Calculated properties

When LaOI (lanthanum oxyiodide) [#129] is calculated with a calculation of Ce³⁺'s light (PBEsol ΔSCF and a learned potential's force constants), the width of each of Ce³⁺'s two emission bands at 300 K is 194 meV.
We ran a calculation of Ce³⁺'s light (r2SCAN+U ΔSCF and a learned potential's force constants) on CaBaSiO4 [#62] and found that its width of each of Ce³⁺'s two emission bands at 300 K is 282 meV.
We ran a calculation of Ce³⁺'s light (r2SCAN+U ΔSCF and a learned potential's force constants) on La2Si3O9 [#176] and found that its width of each of Ce³⁺'s two emission bands at 300 K is 425 meV.
We ran a calculation of Ce³⁺'s light (PBEsol ΔSCF and a learned potential's force constants) on GdBaO2F [#74] and found that its width of each of Ce³⁺'s two emission bands at 300 K is 501 meV.
We ran a calculation of Ce³⁺'s light (r2SCAN+U ΔSCF and a learned potential's force constants) on Ca2Gd4Al7Si3O23N [C2] (site: Gd1) and found that its width of each of Ce³⁺'s two emission bands at 300 K is 289 meV.